formula, space group, system, functional, result, experiment
K2ReCl2F4, Pnma, -, r2SCAN, largest site-resolved magnetic moment 1.41 μB; μ_0M_s 0.00 T; energetic preference for ferromagnetism over the lowest-lying alternative ordering -1 meV per magnetic atom, -
α-NiS, -, -, HSE06, theoretical E_g 2.14 eV, "band gap 0.15 eV (hexagonal NiAs-type, low-temperature phase, single crystal, optical reflectivity)"
Sr3NiO5, C2/m, -, r²SCAN+U, crystal density 5.37 g/cm3; ΔE vs. competing phases 26 meV/atom; total density of states (TDOS) at E_F 0.28 per eV per atom, -
AgAsSe3, C2/m, -, r²SCAN+rVV10, formation energy -0.02 eV atom⁻¹, -
D03 Fe3Ni, -, -, r2SCAN, total magnetic moment per atom 2.35 Bohr magnetons per atom, -
Fe2RuPd, Fm-3m, -, r2SCAN, shear modulus G 70 GPa; Young's modulus 188 GPa, -
Zr5TiN2, Pmma, -, r2SCAN, crystal density 6.34 g/cm3; ΔE vs. competing phases 9 meV/atom; cohesive energy 6.38 eV atom⁻¹; total density of states (TDOS) at E_F 0.48 per eV per atom, -
CaBi2ZrS6, C2/c, -, r2SCAN, crystal density 4.50 g/cm3; ΔE vs. competing phases 12 meV/atom; cohesive energy 4.24 eV atom⁻¹, -
Sc2MoO6, C2/c, -, r2SCAN, crystal density 4.47 g/cm3; ΔE vs. competing phases 18 meV/atom; cohesive energy 6.50 eV atom⁻¹, -
BaCe2O2N2, R-3m, -, r2SCAN, shear modulus G 37 GPa; Young's modulus 101 GPa, -
Na4MnO4, P-1, -, r²SCAN+U, shear modulus G 29 GPa; Young's modulus 74 GPa, -
VAs, Cmcm, -, r2SCAN, crystal density 6.39 g/cm3; ΔE vs. competing phases -88 meV/atom; cohesive energy 4.43 eV atom⁻¹; total density of states (TDOS) at E_F 0.29 per eV per atom, VAs (Pnma): density 6.28 g/cm³
As2Se3, C2/m, (201) surface, r2SCAN, surface energy σ 0.08 J/m^2, -
BeMnAl2O6, P21/c, -, HSE06, formation energy -2.65 eV atom⁻¹, -
Co2Pt, P-3m1, "u: 6.4, double counting: fixed, kelvin: 600", PBEsol+DMFT at 600 K with U = 6.4 eV and a fixed double counting, "smaller of the magnetic-ion shares of the valence and conduction band edge states in DMFT, taken as 0 when no gap exists or a wide band sets it 0.00 %", -
HfTaOs4Al2, P4/mmm, (100) surface, r2SCAN, surface energy σ 2.84 J/m^2, -